First-principles data

orthorhombic perovskite BaZrS<sub>3</sub> by LAK -> lattice parameter a 7.208 Å, b lattice parameter 10.115 Å, c 7.089 Å; vs measured: a = 7.06, b = 9.981, c = 7.025 Å (on the paper's own axes)
α-KLuW<sub>2</sub>O<sub>8</sub> by HSE06+D3 -> E<sub>f</sub> -2.57 eV/atom
sodium barium copper sulfide NaBa<sub>2</sub>Cu<sub>3</sub>S<sub>5</sub> [C2/m, monoclinic] by PBE+D3 -> lattice parameter a 16.339 Å, b lattice parameter 5.447 Å, c 10.287 Å, lattice angle β 98.44 °
C15 LaPt2 [Fd-3m] by HSE -> volume per atom 19.8 A^3/atom; vs measured: volume = 19.63 Å³/atom (diffraction)